DFT results

HfTiO4 (Pmn21) (+3.38% shear strain between [001] and [010]) was studied in DFT-HSE06, where its theoretical direct gap Eg,dir equals 5.119 eV.

A sheet of AgF was studied in DFT-r2SCAN, where its theoretical direct gap Eg,dir equals 1.725 eV.

In4P3As (Amm2) (-1% uniaxial strain along [001]) was studied in HSE06@PBE, where its theoretical direct gap Eg,dir equals 1.022 eV.

wurtzite CuI (P63mc) (+3% uniaxial strain along [0001]) was studied in MS2, where its theoretical direct gap Eg,dir equals 1.366 eV. As measured, unstrained CuI (γ, F-43m) has a band gap of 3.1 eV (direct).

Within PBE0@PBE, CdHgZn2S4 (Cm) (-1.2% biaxial strain in the (010) plane) is found to have a theoretical direct gap Eg,dir of 2.591 eV.

Al4 As1 P1 Sb2 (Pm) was studied in DFT-HSE06, where its theoretical direct gap Eg,dir equals 1.299 eV.

ordered Cs0.5Li1.5O (P-3m1) was studied in DFT-r2SCAN, where its theoretical direct gap Eg,dir equals 2.504 eV.

Within DFT-HSE06, Ge1 N2 Zn1 (R3m) is found to have a theoretical direct gap Eg,dir of 0.507 eV. As measured, Ge1 N2 Zn1 (Pna21) has a band gap of 3.4 eV (direct).

H3 I1 Sr2 (P-3m1) (+2% uniaxial deformation along [1-100]) was studied in GW (G0W0@PBE), where its theoretical direct gap Eg,dir equals 4.200 eV.

chalcopyrite AgAlTe2 (+3% uniaxial deformation along [100]) was studied in DFT-HSE06, where its theoretical direct gap Eg,dir equals 2.063 eV. Experimentally, unstrained AgAlTe2 (chalcopyrite, I-42d) has a band gap of 2.27 eV (300 K).

Ge2HfN4 (Pm) was studied in HSE06@PBE, where its theoretical direct gap Eg,dir equals 2.808 eV.

Within rev-vdW-DF2, Mo1 Se1 Te1 (P-6m2) is found to have a theoretical direct gap Eg,dir of 0.595 eV.

Ge2ZrSnO6 (R3m) (at 9 GPa) was studied in HSE06@PBE, where its theoretical direct gap Eg,dir equals 4.188 eV.

Within HSE06@PBE, CdI2-type HfSe2 is found to have a theoretical direct gap Eg,dir of 2.271 eV. When HfSe2 (P-3m1) is measured, the smallest direct gap is 2.02 eV (1T, reflectivity).

the indium gallium aluminum oxide In2GaAlO6 (P-6m2) (under uniaxial strain of +3% in the [0001] direction, other dimensions fixed) was studied in DFT-PBEsol, where its theoretical direct gap Eg,dir equals 1.559 eV.

Cu2GaAlSe4 (I-4) (-0.5% uniaxial strain along [001]) was studied in DFT-PBE, where its theoretical direct gap Eg,dir equals 0.402 eV.

the strontium zirconium lead oxide Sr2ZrPbO6 (P4mm) was studied in GW (G0W0@PBEsol), where its theoretical direct gap Eg,dir equals 2.000 eV.

the tin sulfide SnS2 (Fd-3m) (-0.5% equibiaxial strain in (001)) was studied in HSE06@PBE, where its theoretical direct gap Eg,dir equals 2.074 eV. Experiment gives unstrained SnS2 (P-3m1) a smallest direct gap of 2.88 eV (optical measurement).

ordered Mg0.25Zn0.75O (Cm) (shear strain of +5.4% between the [010] and [100] directions) was studied in DFT-PBEsol, where its theoretical direct gap Eg,dir equals 1.165 eV. In experiments on Mg0.25Zn0.75O (alloy, wurtzite, P63mc), the band gap is 3.8 eV (film, 300 K, optical absorption).

Na3As (P63/mmc) was studied in HSE06@PBE, where its theoretical direct gap Eg,dir equals 0.723 eV.

Within HSEsol, SnSi3 (P3m1) is found to have a theoretical direct gap Eg,dir of 0.690 eV.

Within PBE+D3(BJ), B5 In1 N6 (Amm2) is found to have a theoretical direct gap Eg,dir of 0.823 eV.

Within DFT-r2SCAN, C1 Cu2 N2 (I4/mmm) is found to have a theoretical direct gap Eg,dir of 1.311 eV.

Within PBE+D3(BJ), the magnesium zinc chloride Mg2ZnCl6 (C2/m) is found to have a theoretical direct gap Eg,dir of 4.791 eV.